{"compound": "rhombohedral MgFeC2O6", "space_group": "R-3, rhombohedral", "method": "DFT-HSE06", "calculated band gap [eV]": 3.86}
{"compound": "stannite Cu2HgGeS4", "space_group": "I-42m", "system": "+1% biaxial strain in the (100) plane", "method": "DFT-PBEsol", "energy relative to the unstrained cell [meV/atom]": 0.872, "mean in-plane stress, positive in tension [GPa]": 0.760}
{"compound": "rhombohedral Cs3K2AuBi2", "space_group": "R-3m, rhombohedral", "system": "[0001]–[11-20] shear strain: +5.4%", "method": "DFT-PBEsol", "mean electron mass [electron masses]": 0.15}
{"compound": "V3PbC", "space_group": "Cmcm", "system": "on the lattice of V3GeC", "method": "DFT-r2SCAN", "mean distance to the nearest neighbour [Å]": 2.096, "mean distance from the Pb site to its 8 nearest neighbours [Å]": 2.626}
{"compound": "monoclinic K6Fe2O5", "space_group": "Cm, monoclinic", "method": "SOGGA", "remark": "doubtful: it includes the strain energy of another functional's geometry", "energy of formation [eV per atom]": -1.21}
{"compound": "cubic Sr6TaS8", "space_group": "Fm-3m, cubic", "method": "DFT-r2SCAN", "density [g/cm³]": 3.826, "mean distance to the nearest neighbour [Å]": 2.769, "lattice constant a [Å]": 11.87, "mean distance from the S site to its first shell of neighbours [Å]": 2.826}
{"compound": "monoclinic Ga2Al3O8", "space_group": "C2/m, monoclinic", "system": "uniaxial strain ∥ [100]: -1.5%", "method": "SG4", "density of states within about 0.4 eV of the Fermi level [states/eV per atom]": 0.383}
{"compound": "demicheleite-(Br) (bismuth sulfide bromide)", "experiment": "BiSBr (Pnma): smallest direct gap = 2.03 eV (film, photothermal deflection spectroscopy)", "method": "r²SCAN+D3(BJ)", "calculated smallest direct gap [eV]": 2.371}
{"compound": "monoclinic Co3CuNi4", "space_group": "Cm, monoclinic", "system": "-1.5% equibiaxial strain in (001)", "method": "DFT-r2SCAN", "net moment [μB per atom]": 1.05}
{"compound": "TaNbCo4", "space_group": "P63mc", "system": "spins ferromagnetic", "method": "BEEF-vdW", "remark": "doubtful", "volume [Å³ per atom]": 12.8}
{"compound": "orthorhombic C2H2N2O", "space_group": "Pnma, orthorhombic", "system": "under 4 GPa", "method": "HSE06+D3", "longest distance from C to its first shell of neighbours [Å]": 1.467, "change in volume [%]": -18.07}
{"compound": "Sc2Pt8Bi", "space_group": "P4/mmm", "method": "DFT-PBEsol", "density of states within about 0.4 eV of the Fermi level [states/eV per atom]": 0.444}
{"compound": "Hf3VO8", "space_group": "R-3m", "method": "TASK", "density of states within about 0.4 eV of the Fermi level [states/eV per atom]": 0.193, "spin polarisation near the Fermi level [%]": 99.99, "largest spin moment on one atom [μB]": 1.312}
{"compound": "monoclinic TaW5", "space_group": "C2/m, monoclinic", "method": "PET-OMAD-S (machine-learned potential)", "remark": "without LO-TO splitting", "top optical phonon [cm⁻¹]": 208}
{"compound": "AgIn4", "space_group": "I41/a", "method": "PET-OMat-S (machine-learned potential)", "lowest optical phonon at the zone centre (negative if imaginary) [cm⁻¹]": 34.53}
{"compound": "CrRh3", "space_group": "Pm-3m", "method": "LAK", "density of states within about 0.2 eV of the Fermi level [states/eV per atom]": 0.974, "mean Fermi velocity [10⁵ m/s]": 5.168, "spin polarisation near the Fermi level [%]": 23.75, "largest spin moment on one atom [μB]": 3.004}
{"compound": "Sn2Si2CGe3", "space_group": "Cmm2", "method": "DFT-PBEsol", "calculated band gap [eV]": 0.00}
{"compound": "GeGa2S4", "space_group": "C2/m", "method": "DFT-PBEsol", "energy of formation [eV per atom]": -0.47}
{"compound": "tetragonal Co2Ti3Al3", "space_group": "P4/mmm, tetragonal", "method": "DFT-r2SCAN", "remark": "without LO-TO splitting", "top optical phonon [cm⁻¹]": 353}
{"compound": "orthorhombic HfNb2Ga4", "space_group": "Immm, orthorhombic", "method": "DFT-HSE06", "density of states within about 0.2 eV of the Fermi level [states/eV per atom]": 0.199}
{"compound": "monoclinic Co4Ru3Al", "space_group": "Cm, monoclinic", "method": "MACE-MPA-0 (machine-learned potential)", "shear modulus (Hill average) [GPa]": 75.10, "Young's modulus (Hill average) [GPa]": 202.5, "Poisson's ratio (Hill average)": 0.348, "longitudinal speed of sound in a polycrystal [km/s]": 5.830, "transverse speed of sound in a polycrystal [km/s]": 2.812, "elastic Debye temperature [K]": 406.9}
{"compound": "orthorhombic Fe3Se2", "space_group": "Cmcm, orthorhombic", "method": "PET-OMat-S (machine-learned potential)", "bulk modulus [GPa]": 62}
{"compound": "trigonal KLuFeCl6", "space_group": "P312, trigonal", "method": "CAM-B3LYP", "net moment [μB per atom]": 0.44}
{"compound": "rhombohedral Cd5Zn2Se2Te5", "space_group": "R3m, rhombohedral", "system": "uniaxial strain ∥ [0001]: +0.8%", "method": "DFT-PBEsol", "energy relative to the unstrained cell [meV/atom]": 0.310, "uniaxial stress, positive in tension [GPa]": 0.484}
{"compound": "zinc-blende CdTe", "space_group": "F-43m", "system": "+3% shear strain between [001] and [110]", "experiment": "unstrained CdTe (F-43m): band gap = 1.44 eV", "method": "DFT-HSE06", "calculated smallest direct gap [eV]": 1.424, "energy relative to the unstrained cell [meV/atom]": 2.037, "shear stress [GPa]": 0.614}
{"compound": "coesite (silicon dioxide)", "system": "+0.8% equibiaxial strain in (010)", "experiment": "unstrained SiO2 (P42/mnm): optical gap = 8.75 eV (single crystal, 290 K, optical absorption threshold)", "method": "DFT-HSE06", "calculated smallest direct gap [eV]": 7.750, "energy relative to the unstrained cell [meV/atom]": 0.979, "mean in-plane stress, positive in tension [GPa]": 1.980}
{"compound": "orthorhombic ScHOSe", "space_group": "Cmc21, orthorhombic", "method": "r²SCAN+D3(BJ)", "hole mass (harmonic mean over directions) [m_e]": 0.751}
{"compound": "Mg4Au3Sn", "space_group": "R-3m", "method": "SevenNet-l3i5 (machine-learned potential)", "lowest optical phonon at the zone centre (negative if imaginary) [cm⁻¹]": 22.96}
{"compound": "orthorhombic carbon ditelluride (CTe2)", "space_group": "Pnma, orthorhombic", "method": "rVV10", "volume [Å³ per atom]": 33.5}
{"compound": "tetragonal WPd3", "space_group": "P4/mmm, tetragonal", "method": "DFT-r2SCAN", "density of states within about 0.2 eV of the Fermi level [states/eV per atom]": 0.734, "mean Fermi velocity [10⁵ m/s]": 4.918}
{"compound": "trigonal W2MoSiC4", "space_group": "P3m1, trigonal", "system": "P3m1 ordering, 30% unlike pairs", "method": "LAK", "calculated band gap [eV]": 0.00}
{"compound": "tetragonal AuInS2", "space_group": "P42/m, tetragonal", "system": "(001) plane strained biaxially by +1%, remaining dimensions unchanged", "method": "DFT-HSE06", "calculated smallest direct gap [eV]": 4.197, "hole mass (harmonic mean over directions) [m_e]": 1.450}